Computed values

TaW5N6 (space group Cm) / PBE / ΔH_f -0.25 eV atom⁻¹
MoTaS2Se2 (space group P-6m2), on the lattice of MoReS2Se2 / r2SCAN+rVV10 / DOS within ~0.2 eV of E_F 0.638 states/eV per atom
ordered Sc0.25In0.5Al0.25N (space group #12) / LDA / hole effective mass m_h* harmonically averaged over directions 0.465 m_0
Bi4PO4Cl (space group #12), -1% biaxial strain parallel to (001) / PBE / distance from Bi to its farthest first-shell neighbor 2.445 Å / strain perpendicular to the (001) plane 0.652 %
MoTaSe4 (space group #187), +2.4% strain along [1-100], no Poisson relaxation / optB88-vdW / DOS within ~0.2 eV of E_F 0.439 states/eV per atom
ordered CuIn0.5Ga0.5O2 (space group #164) / r2SCAN+rVV10 / minimum optical phonon frequency ω_min at the Γ point (imaginary modes negative) 42.95 cm^-1
27R-carborundum, uniaxial strain ∥ [1-100]: +0.75% / PBE / E_strained − E_unstrained 0.825 meV/atom / uniaxial tensile stress (negative in compression) 3.425 GPa
VTi4N5 (space group #71) / PBEsol / length of lattice vector a 2.956 Å / unit-cell parameter b 4.183 Å / unit-cell edge length c 14.77 Å / mass per unit volume 5.682 g/cm³ / avg. NN distance r_NN 2.080 Å
orthorhombic magnesium silicon nitride (space group #33), under +1.2% shear between [001] and [010] / PBEsol / calculated bandgap energy 4.03 eV; vs measured: unstrained MgSiN2 (Pna21): band gap 5.6 eV (X-ray emission and absorption)
NiPdCoFe (space group #47), uniaxial strain ∥ [010]: +3% / PBEsol / DOS within ~0.2 eV of E_F 0.777 states/eV per atom / spin polarisation in the vicinity of the Fermi level -61.82 % / largest local spin magnetic moment μ_spin 2.908 μB / E_strained − E_unstrained 4.802 meV/atom / uniaxial tensile stress (negative in compression) 4.901 GPa
B2 NiMn (space group Pm-3m) / PBE / magnetization M 0.00 μB per atom
Ag3GdB (space group #221) / PBE+U (remark: doubtful) / DOS within ~0.2 eV of E_F 0.411 states/eV per atom / spin polarisation in the vicinity of the Fermi level 40.41 %
ordered PbSe0.5Te0.5 (space group #8) / PBE0 / calculated bandgap energy 1.43 eV; vs measured: PbSe0.5Te0.5 (alloy, Fm-3m): band gap 0.3 eV (300 K, optical gap)
In5Cu2 (space group #139), pressurized to 2 GPa / PET-OMat-S (machine-learned potential) (remark: doubtful: it relaxed to a cell whose proportions differ from the given one's by over 8%) / average volume per atom 21.0 A^3/atom
Pb2CGe (space group #8) / r2SCAN / average volume per atom 24.4 A^3/atom
Pb2MgFeO4 (space group Pmmm) / MACE-MPA-0 (machine-learned potential) / minimum optical phonon frequency ω_min at the Γ point (imaginary modes negative) -133.5 cm^-1